DFT results

RbPN2 in Fd-3m | DFT-PBEsol | wavenumber of the lowest-lying optical phonon at the Brillouin zone centre (negative if imaginary): -115.6 1/cm | ⟨ε_∞⟩: 4.570 | n_∞ (orientational average): 2.138 | optical birefringence (extraordinary minus ordinary): 0.000
PtIrMnV in Pmmm | DFT-r2SCAN (remark: doubtful) | wavenumber of the lowest-lying optical phonon at the Brillouin zone centre (negative if imaginary): 107.9 1/cm
Nb2SrCa3O9 in P-3m1 | DFT-r2SCAN | atomic volume: 15.0 A^3/atom
CsCuO in Cmcm | WC | calculated E_gap: 1.16 eV
AgCuTi4Zr2N2 in I4/mmm | DFT-PBEsol | transverse wave speed c_T in a polycrystalline solid: 3.731 km s⁻¹ | Debye temperature from elastic constants: 505.4 K
Nb3Co4Cu in I4/mmm, on the lattice of Nb3Ru4Cu | DFT-PBEsol | wavenumber of the lowest-lying optical phonon at the Brillouin zone centre (negative if imaginary): 43.19 1/cm
WPtSrO6 in P312, same cell size and shape as BaPtWO6 | HISS | calculated E_gap: 4.16 eV
ThAg2K2S4 in C2/m | DFT-HSE06 (remark: doubtful: it includes the strain energy of another functional's geometry) | ΔE_f: -1.32 eV/atom
TiVHf2N4 in Pmm2 | PBEsol+SOC | net magnetic moment μ: 0.09 μ_B/atom
NbN in I41md, (001) plane strained biaxially by -1.2% | PBEsol on HSE06 bands+SOC | direction-averaged hole drift mobility at room temperature: 3417 cm2/V·s | hole mobility at room temperature averaged over directions in the strained plane: 4176 cm2/V·s | out-of-plane hole mobility at room temperature (normal to the strain plane): 1899 cm2/V·s
CuNbTi2 in Fm-3m | DFT-PBEsol | atomic volume: 15.2 A^3/atom
AlAgS2 in R-3m | DFT-HSE06 | calculated smallest direct gap: 3.201 eV; vs expt.: AlAgS2 (I-42d): band gap 3.13 eV (single crystal, room-temperature gap)
K2MgH3F in Immm, -1% biaxial strain in the (001) plane | DD-PBE0 | calculated E_gap: 6.37 eV
CaSr2BaTe4 in Cmmm | SevenNet-0 (machine-learned potential) | G_VRH: 14.05 GPa | E_VRH: 36.16 GPa | maximum phonon frequency at Γ (simulation cell): 136.8 1/cm | E_mix (ref. Ba3CaTe4 and Sr3CaTe4, both Cmmm): -4.181 meV atom⁻¹ | Poisson's ratio from the Hill-averaged bulk and shear moduli: 0.287 | longitudinal wave velocity of the polycrystalline aggregate: 3.171 km s⁻¹
Al2CO in R-3m | WC | electron band mass: 0.27 m₀
Zn2Au2Cs2TeSe3 in Cm | DFT-HSE06 | maximum phonon frequency at Γ (simulation cell): 226.7 1/cm | E_mix (ref. CsAuZnSe2 and CsAuZnTe2, both Cmme): 3.522 meV atom⁻¹